{"formula": "HfPtSi", "sg": "F-43m", "xc": "M11-L", "hole effective mass (harmonic mean over directions) [m₀]": 0.442}
{"formula": "Zn2SnSiSb2P2", "sg": "P1", "xc": "PET-MAD-S 1.6 (machine-learned potential)", "volume per atom [Å³/atom]": 24.7}
{"formula": "Sn2Pb9Si", "sg": "P3m1, no. 156", "xc": "DFT (PBEsol)", "C33 [GPa]": 57.49, "C44 [GPa]": 11.13, "polycrystalline Poisson's ratio ν (Hill average)": 0.345, "polycrystalline longitudinal sound velocity [km s⁻¹]": 2.511, "v_t (polycrystal) [km s⁻¹]": 1.220, "Debye temperature (elastic) [K]": 121.2}
{"formula": "3R-AgInO2", "case": "uniaxial strain ε = -1.2% along [1-100]", "measured": "unstrained AgInO2 (R-3m): volume 14.63 Å³/atom (diffraction)", "xc": "DFT-LDA", "volume per atom [Å³/atom]": 14.3}